PBEsol run on GeSi5N8 (space group R-3m) finished: calculated energy band gap = 2.27 eV
HSE03 run on Bi2Te (space group P-3m1, #164), at the lattice parameters of Sb2Te (remark: doubtful: the step to a band edge, which was taken from another method's bands, may not hold here) finished: calculated energy band gap = 0.00 eV
PBE run on TaVCN (space group P3m1), +4.5% biaxial strain in the (10-10) plane, other dimensions held finished: calculated energy band gap = 0.00 eV
r2SCAN+rVV10 run on PbAg2PI (space group P3m1, #156) finished: calculated energy band gap = 0.92 eV
TPSS run on NbAs (space group I41md), +3.6% uniaxial strain along [001] finished: calculated energy band gap = 0.00 eV; vs measured: unstrained NbAs (I41md): band gap 0 eV (a metal, no gap)
PBE0@PBE run on SnMg2SiN4 (space group C2, #5) finished: calculated energy band gap = 3.94 eV
r2SCAN run on PbSi4 (space group Cm, #8), at the lattice parameters of SnSi4 finished: calculated energy band gap = 0.00 eV
HSEsol run on Sc2GeSiO7 (space group Cm, #8) finished: calculated energy band gap = 6.40 eV
rev-vdW-DF2 run on Sc2Ge2Te5 (space group P-3m1, #164), +1% biaxial strain parallel to (0001) finished: calculated energy band gap = 0.70 eV
LDA run on B2 ZnPd finished: calculated energy band gap = 0.00 eV
LDA run on TaAlPb2O6 (space group P4/mmm, #123) finished: calculated energy band gap = 1.34 eV
PBE run on AlBP2 (space group Pmn21) finished: calculated energy band gap = 0.47 eV
HSEsol run on pyrophanite (manganese titanate) (remark: not the ground state) finished: calculated energy band gap = 3.13 eV
PBEsol run on Zn2MgO3 (space group Cmc21, #36), uniaxially strained by +1.6% along [010], zero transverse strain finished: calculated energy band gap = 1.19 eV; vs measured: Zn2MgO3 (alloy, P63mc): band gap 3.99 eV (film, optical transmission)
PBE+D3(BJ) run on BiSbTe3 (space group P2/m, #10) (remark: doubtful: the gap is so narrow that the bands may be crossed or inverted) finished: calculated energy band gap = 0.07 eV
r2SCAN run on AgCu3Ni2Sn2 (space group Pmm2), +0.75% uniaxial strain along [100] finished: calculated energy band gap = 0.00 eV